DFT results

CaB6 (Pm-3m) by SCAN -> lattice constant a 4.127 Å; vs measured: a = 4.151 Å
orthorhombic BaZn2As2 by PBE0 -> lattice constant a 10.068 Å, lattice constant b 4.258 Å, lattice constant c 10.897 Å; vs measured: a = 10.01, b = 4.246, c = 10.91 Å (diffraction, on the paper's own axes)